{"formula": "AlSnO(BO3)", "sg": "Pnma, no. 62", "xc": "r2SCAN meta-GGA", "computed Kane energy E_P of the lowest direct interband transition [eV]": 0.00}
{"formula": "Ca2Pd3Si", "sg": "R-3m", "xc": "phonons alone in PBEsol, at 300 K", "electron λ_mfp(300 K) [nm]": 17.8}
{"formula": "NaMgSb", "sg": "P4/nmm", "xc": "r2SCAN meta-GGA", "calculated density [g cm⁻³]": 3.41, "formation energy ΔE_cp relative to the most competing phases [meV/atom]": -118, "E_coh [eV/atom]": 2.44}
{"formula": "Sr4OI3Br3", "sg": "P63mc, no. 186", "xc": "r2SCAN meta-GGA", "ΔE_f [eV/atom]": -2.35}
{"formula": "AlOCl", "sg": "Pca21, no. 29", "xc": "r2SCAN+rVV10 with independent particles and G0W0's gap, where absorption reaches 1 per μm", "optical absorption edge taken at α = 1 μm⁻¹ [eV]": 7.80}
{"formula": "WO3", "sg": "P6mm", "expt.": "WO3 (P21/c): density 7.16 g/cm³ (specific gravity), cohesive energy 2439.8 kJ/mol (atomisation enthalpy at 298 K)", "xc": "r2SCAN meta-GGA", "calculated density [g cm⁻³]": 6.34, "formation energy ΔE_cp relative to the most competing phases [meV/atom]": 19, "E_coh [eV/atom]": 6.42}
{"formula": "NaNbTeS", "sg": "P63mc, no. 186", "xc": "r2SCAN meta-GGA", "calculated density [g cm⁻³]": 5.32, "formation energy ΔE_cp relative to the most competing phases [meV/atom]": 56, "E_coh [eV/atom]": 4.23}
{"formula": "CaCu2Si2", "sg": "I4/mmm, no. 139", "expt.": "volume 16.32 Å³/atom (diffraction)", "xc": "r2SCAN+rVV10", "mean atomic volume [A^3/atom]": 15.9}
{"formula": "YAc3Nb4O16", "sg": "P-4, no. 81", "xc": "r2SCAN+rVV10", "ΔE_f [eV/atom]": -3.46}
{"formula": "Ba(BF4)2", "sg": "I4/m", "xc": "r2SCAN+rVV10", "net magnetic moment μ [μ_B/atom]": 0.00}
{"formula": "anticotunnite Cs2S", "xc": "HSE06 hybrid DFT", "computed smallest direct band-gap energy E_g,dir [eV]": 3.30}
{"formula": "KBa2AgO4", "sg": "I4/mmm, no. 139", "xc": "r2SCAN+rVV10", "ΔE_f [eV/atom]": -1.91}
{"formula": "stibiotantalite (TaSbO4)", "xc": "r2SCAN, averaged at 300 K", "average hole effective mass [m₀]": 2.97}
{"formula": "CdHSI", "sg": "Pmn21", "xc": "r2SCAN meta-GGA", "r2SCAN electronic dielectric constant": 5.18}
{"formula": "HfReSi", "sg": "P-62m, no. 189", "xc": "r2SCAN with spin-orbit coupling", "r2SCAN average energy separation of spin-split bands at the Fermi level [meV]": 117}
{"formula": "Ac2H", "sg": "R3m, no. 160", "xc": "r2SCAN+rVV10", "mean atomic volume [A^3/atom]": 33.0}
{"formula": "ZrSnS4", "sg": "P-3m1, no. 164", "xc": "r2SCAN+rVV10", "mean atomic volume [A^3/atom]": 22.9}
{"formula": "V2Pd", "sg": "Fmmm", "xc": "DFT (PBEsol)", "net magnetic moment μ [μ_B/atom]": 0.00}
{"formula": "CsRbBr6", "sg": "R-3m, no. 166", "xc": "r2SCAN meta-GGA", "ΔE_f [eV/atom]": -1.06}
{"formula": "Y2BiIn3O9", "sg": "P63cm, no. 185", "xc": "r2SCAN meta-GGA", "net magnetic moment μ [μ_B/atom]": 0.00}
{"formula": "RhSn3PO4", "sg": "R3, no. 146", "xc": "r2SCAN+rVV10", "¹¹⁹Sn quadrupole splitting [mm/s]": 5.20}
{"formula": "HfSnS3", "sg": "Pnma", "xc": "HSE06 hybrid DFT", "net magnetic moment μ [μ_B/atom]": 0.00}
{"formula": "MgPb2H", "sg": "P4/nmm, no. 129", "xc": "anisotropic Eliashberg theory in PBEsol", "T_c (aniso. Eliashberg) [K]": 6.3}
{"formula": "Mg3Zn5B", "sg": "P-62m, no. 189", "case": "wavelength: 633, thickness: 10", "xc": "PBEsol, for the best-conducting or the mean polarisation", "energy of the first plasmon for the polarisation of highest conductivity or averaged over polarisations [eV]": 12.61}